crystal & space group & system & lab value & functional & remark & result \\
\hline
calcite-type aluminum orthoborate & R$\bar{3}$c, no. 167 & Sn substitutional on Al, sublattice concentration 1/8 & - & DFT (PBE) & - & lattice constant a 4.566 Å; lattice constant c 14.30 Å; mean distance from the doped site to its 6 nearest neighbours 2.213 Å; change in volume per atom 5.626 % \\
diamond cubic Si & Fd-3m & C substituting for Si, 1 in 54 & - & PET-OMat-S (machine-learned potential) & - & substitution energy 1.5 eV \\
willemite-II silicon nitride & - & neutral Si-on-N antisite, 28-atom supercell & undoped Si3N4 (amorphous): band gap 5.0 eV (stoichiometric) & RPBE & - & calculated widest gap near the Fermi level 1.791 eV; calculated gap between filled and empty levels 0.407 eV \\
Fe$_{3}$NiB$_{2}$ & Fmm2, no. 42 & - & - & DFT (PBEsol) & - & lattice constant a 4.168 Å; lattice constant b 7.048 Å; lattice constant c 7.086 Å; density 7.909 g/cm³; mean distance to the nearest neighbour 2.119 Å; shortest distance between two atoms 2.084 Å \\
Sn4Se2TeS & C2/m & - & - & PET-OMat-S (machine-learned potential) & - & formation energy -0.4 eV per atom \\
tetragonal perovskite lead titanium oxide & - & In substitutional on Pb, In doping level: 16.7% & - & DFT (PBE) & - & net spin moment of the cell 1 μB \\
BaSr$_{3}$Sn$_{4}$O$_{12}$ & P$\bar{4}$2m, no. 111 & - & - & DFT (PBE) & - & mean electron effective mass 0.28 electron masses \\
MgTaNbO6 & P-421m & (100) surface, 9.5 Å film & - & BLYP & - & electron affinity 5.0 eV \\
HfZrSe6 & - & sheet & - & HSE06 hybrid DFT & - & calculated band gap 0.9 eV \\
C49 TiSi2 & Cmcm & Ta substituting for Ti, 1 in 10 & - & r2SCAN meta-GGA & - & lattice constant a 3.526 Å; lattice constant b 13.56 Å; lattice constant c 3.574 Å; mean distance from the doped site to its 10 nearest neighbours 2.688 Å; change in volume per atom 0.322 % \\
L12 Fe$_{3}$Ge & - & - & ordered moment 2.2 μB (for Fe, magnetization and Mossbauer spectroscopy) & DFT (PBEsol) & - & density of states within about 0.2 eV of the Fermi level 0.752 states/eV per atom; spin polarisation near the Fermi level -62.53 %; largest spin moment on one atom 2.103 μB \\
L12 PtAu$_{3}$ & - & neutral Au self-interstitial, platinum-rich, 32 atoms/cell & - & DFT (PBE) & doubtful: it includes the strain energy of another functional's geometry & formation energy 5.5 eV \\
rock-salt MgSe & Fm-3m & (110) surface, 5.8 Å film & bulk MgSe (zinc blende, F-43m): band gap 4.05 eV (300 K) & LAK & - & calculated band gap 0.7 eV \\
ε-Ti2N & P42/mnm & (001) surface, 9.1 Å film & - & DFT (PBE) & - & work function 3.2 eV \\
In$_{4}$P$_{2}$AsSb & Cm, no. 8 & - & - & DFT (PBEsol) & - & lowest optical phonon at the zone centre (negative if imaginary) 35.53 cm⁻¹ \\
CoMnP2 & - & (010) film, about 10 Å thick (on the ordered crystal's own axes), with Sb for the outermost P & - & DFT (PBEsol) & - & net magnetic moment 0.4 μB per atom \\
RbOs$_{2}$O$_{6}$ & I4$_{1}$/amd, no. 141 & - & - & DFT (PBEsol) & doubtful: the average over energy may be far from the value at the Fermi level itself, and can even change the other way & density of states within about 0.4 eV of the Fermi level 0.613 states/eV per atom \\
Ti$_{2}$CdPb & Pmmm, no. 47 & In substitutional on Cd, sublattice concentration 1/8 & - & DFT (PBE) & - & density of states within about 0.4 eV of the Fermi level 0.910 states/eV per atom \\
orthorhombic MnCoSi & Pnma & (010) surface, 3.6 Å film & - & DFT (PBEsol) & - & mean distance to the nearest neighbour 2.342 Å; distance between the film's outermost nuclei 2.178 Å; shortest distance between two atoms 2.323 Å \\
WMoS$_{2}$Se$_{2}$ & Pm, no. 6 & - & - & r2SCAN+D3(BJ) & - & volume 19 Å³ per atom \\
Ga$_{3}$AlSb$_{4}$ & Cm, no. 8 & - & - & SevenNet-l3i5+D3(BJ) (machine-learned potential) & - & elastic Debye temperature 193.0 K \\
CsCaBr$_{3}$ (caesium calcium bromide) & P6$_{3}$/mmc, no. 194 & (10$\bar{1}$0) face, d$_{slab}$ = 13.4 Å & - & DFT-LDA & doubtful: it includes the strain energy of another functional's geometry & surface energy 0.1 J/m² \\
TiSi & Cmmm & (100) surface, 9.0 Å film & - & DFT (PBE) & - & work function 3.9 eV \\
tetragonal YOCl & P4/nmm & (100) surface, 9.8 Å film & - & r2SCAN meta-GGA & - & electron affinity 1.3 eV \\